Calculations on Zn$_{3}$SiAl (P6$_{3}$mc, no. 186) with PET-OMat-S (machine-learned potential) (remark: doubtful: it relaxed to a cell whose proportions differ from the given one's by over 8%; without LO-TO splitting) yield a highest phonon wavenumber at q = 0 (without LO–TO splitting) of 201 cm^-1. With DFT-r2SCAN, we obtain for ordered Mg$_{0.5}$Hg$_{0.25}$Zn$_{0.25}$Te (P3m1, no. 156) (remark: without LO-TO splitting) a highest phonon wavenumber at q = 0 (without LO–TO splitting) of 279 cm^-1. With DFT-HSE06, we obtain for the yttrium nickel silicide YNi$_{2}$Si$_{2}$ (I4/mmm, no. 139) (+2% biaxial strain in the (110) plane) (remark: without LO-TO splitting) a highest phonon wavenumber at q = 0 (without LO–TO splitting) of 350 cm^-1. Calculations on the potassium copper phosphide K$_{3}$Cu$_{3}$P$_{2}$ (R$\bar{3}$m, no. 166) (at 2 GPa) with DFT-PBEsol (remark: without LO-TO splitting) yield a highest phonon wavenumber at q = 0 (without LO–TO splitting) of 391 cm^-1. Calculations on the nickel indium selenide Ni$_{3}$In$_{2}$Se$_{2}$ (R$\bar{3}$m, no. 166) (-1.5% biaxial strain in the (11-20) plane) with DFT-PBEsol (remark: without LO-TO splitting) yield a highest phonon wavenumber at q = 0 (without LO–TO splitting) of 345 cm^-1. With DFT-PBEsol, we obtain for CaNi3ZnAl (P2/m) (remark: without LO-TO splitting) a highest phonon wavenumber at q = 0 (without LO–TO splitting) of 370 cm^-1. Calculations on CaMgBiBr (R-3m) with r2SCAN+D3(BJ) (remark: without LO-TO splitting) yield a highest phonon wavenumber at q = 0 (without LO–TO splitting) of 252 cm^-1. Calculations on RbKPdC2 (P3m1) with DFT (LDA) (remark: without LO-TO splitting) yield a highest phonon wavenumber at q = 0 (without LO–TO splitting) of 1861 cm^-1. When RbKPdC2 (alloy, P-3m1) is measured, the highest zone-centre phonon is 1842 cm⁻¹ (Raman). Calculations on MgB$_{2}$GeN$_{4}$ (I$\bar{4}$2m, no. 121) (+1.2% uniaxial strain along [100]) with DFT-r2SCAN (remark: without LO-TO splitting) yield a highest phonon wavenumber at q = 0 (without LO–TO splitting) of 934 cm^-1. With PET-MAD-S 1.6 (machine-learned potential), we obtain for FrGe2F5 (I4/mmm) (remark: without LO-TO splitting) a highest phonon wavenumber at q = 0 (without LO–TO splitting) of 241 cm^-1. Calculations on the beryllium copper gallium selenide BeCuGaSe$_{3}$ (Cm, no. 8) with DFT-r2SCAN (remark: without LO-TO splitting) yield a highest phonon wavenumber at q = 0 (without LO–TO splitting) of 509 cm^-1. With DFT-HSE06, we obtain for the sodium strontium lead bromide Na$_{2}$SrPbBr$_{6}$ (R3, no. 146) (remark: without LO-TO splitting) a highest phonon wavenumber at q = 0 (without LO–TO splitting) of 147 cm^-1.